crystal	symmetry	case	method	remark	result	experimental value
ZnGeTe₂	P4/mmm	-	PBEsol	-	ΔHf -0.13 eV per atom	-
Cu₂SbBr	R3̄m	-	PET-OMat-S (machine-learned potential)	-	G_VRH 18.31 GPa; Hill-averaged Young's modulus 49.70 GPa; elastic modulus C11 85.26 GPa; elastic modulus C12 49.90 GPa; elastic modulus C13 37.39 GPa; elastic modulus C33 101.6 GPa	-
ordered GaSe₀.₅S₀.₅	-	two-dimensional crystal	LDA	-	minimum optical phonon frequency ω_min at the Γ point (imaginary modes negative) 61.92 cm-1	-
Cs2LiAlI6	P4/mmm	-	PBE	-	ΔHf -1.17 eV per atom	-
BiSbTe₃	-	two-dimensional crystal	LDA	-	calculated band gap 0.76 eV	-
Cd₂Sc₂InGaO₈	C2/m	-1% (010) biaxial strain	PBE	-	electron band mass 0.26 m_0	-
Zr₃Si₃N₈	R3	-	LDA	doubtful: it includes the strain energy of another functional's geometry	ΔHf -1.45 eV per atom	-
RuCoAl2	I4/mmm	-	PBE	-	mean density of states in a window of roughly ±0.2 eV centred on EF 0.495 states/eV per atom	-
chalcopyrite CuGaSe₂	I4̄2d	-	revPBE+D3(BJ)	without LO-TO splitting	maximum zone-center phonon frequency (no LO-TO splitting) 250 cm-1	highest zone-centre phonon = 257 cm⁻¹ (polarised infrared reflectivity)
Al3AsSb2	Imm2	-	PET-MAD-S 1.6 (machine-learned potential)	-	ΔHf -0.36 eV per atom	-
Sc₂GaN₃	Immm	at 10 GPa	PBE	-	minimum optical phonon frequency ω_min at the Γ point (imaginary modes negative) 136.5 cm-1; average high-frequency dielectric constant 9.656; long-wavelength index of refraction (isotropic average) 3.107	-
ferroelectric CsH₂PO₄	-	-1.6% (001) biaxial strain	PBEsol	without LO-TO splitting	maximum zone-center phonon frequency (no LO-TO splitting) 2239 cm-1	unstrained CsH2PO4 (P21): highest zone-centre phonon = 2680 cm⁻¹ (80 K, Raman)
ordered Cu₃Sn₀.₅Ge₀.₅	Pmm2	ε_[010] = -0.8%, uniaxial	PBE	-	first-shell Ge bond distance (max.) 2.751 Å; average Poisson strain 0.317 %	-
ZrGeSi2O8	P3m1	-	PBEsol	-	hole effective mass (harmonic mean over directions) 2.052 m_0	-
ordered Ge₁.₅Si₁.₅N₄	R3	lattice fixed to that of Zr₃Si₃N₈	LDA	-	calculated Eg (direct) 0.634 eV	-
B-Nb₂O₅	-	ε_[100] = -1.5%, uniaxial	PBE	-	calculated Eg (direct) 2.715 eV	unstrained Nb2O5 (orthorhombic, Pbam): band gap = 3.5 eV
KAg₂PS₄	I4̄2m	-	MACE-MPA-0 (machine-learned potential)	-	minimum optical phonon frequency ω_min at the Γ point (imaginary modes negative) 20.67 cm-1	-
ZrSiC₂	P6₃mc	-	PBEsol	-	V/N 13.1 Å3/atom	-
Co₃Pt₂Si₁₀	I4/mmm	-1% (100) biaxial strain	PET-OMat-S (machine-learned potential)	-	V/N 13.9 Å3/atom	-
L12-ordered NiPd₃	-	-	LAK	doubtful	net magnetization 0.53 μ_B/atom	-
TlCu2Br3	Cmcm	-	HSEsol	-	calculated band gap 3.10 eV	-
Ge₂Ga₂Se₅	P3̄m1	-	LDA	-	mean density of states in a window of roughly ±0.2 eV centred on EF 0.215 states/eV per atom	-
KTlCl₂	P3̄m1	-	GW (G₀W₀@PBE)	-	calculated band gap 5.67 eV	-
InCu₃O₂	R3̄m	-	PBEsol	-	ΔHf -0.40 eV per atom	-